cristobalite-type germania(1 0 0) in No. 92, d_slab = 7.4 Å
functional: PBEsol
surface energy γ: 0.4 J/m^2

Mg2Si in Fm-3m, (111) surface, 14.6 Å film
functional: PBE
E_vac − E_VBM: 3.3 eV

CdPbSSe in R3m, neutral S-on-Pb antisite, 28-atom cell, from the pure elements
functional: SevenNet-0 (machine-learned potential)
defect formation energy: 1.7 eV

beta-GaAlO3 in C2/m
functional: LAK
theoretical energy band gap: 3.9 eV
experiment: GaAlO3 (alloy, R-3c): band gap = 6.45 eV (film, XPS energy-loss onset)

MgZnSe₂ in No. 123
functional: r2SCAN
remark: doubtful
electronic density of states near the Fermi level (within about 0.4 eV): 0.074 states/eV per atom

YAuO₂ in No. 194, substitutional H impurity at the O site, -1.5% biaxial strain in the (0001) plane, 1/16 doping
functional: PBE
substitutional energy: 4.7 eV

Pt₃TeS₃Se₂ in No. 8, neutral Se on the S site (site 2 of 3), 27-atom supercell
functional: PBE+D3(BJ)
average nearest-neighbor outward relaxation at the defect site: 0.025 Å
maximum host-atom displacement: 0.035 Å

Nb₆AsP₅ in No. 44
functional: PET-OMAD-S (machine-learned potential)
lowest zone-centre optic mode frequency (negative when imaginary): 118.3 cm^-1

Ba2BiTaO6 in C2/m
functional: PBEsol
a-axis length: 10.40 Å
length of lattice vector b: 6.009 Å
unit cell dimension c: 6.088 Å
calculated density: 8.128 g/cm^3
avg. NN distance rNN: 2.160 Å
conventional unit cell angle β: 125.2 °

SbVTe₄ in No. 31
functional: PBE
remark: doubtful: it includes the strain energy of another functional's geometry
ΔHf: 0.0 eV/atom

clinoenstatite-type magnesium metagermanate(0 0 1), d_slab = 5.1 Å
functional: PBE
electron affinity χ: 3.7 eV

Mo2TeS3 in Cm
functional: PBE+D3(BJ)
a-axis length: 25.90 Å
length of lattice vector b: 3.231 Å
unit cell dimension c: 5.560 Å
calculated density: 6.065 g/cm^3
avg. NN distance rNN: 2.450 Å
conventional unit cell angle β: 102.0 °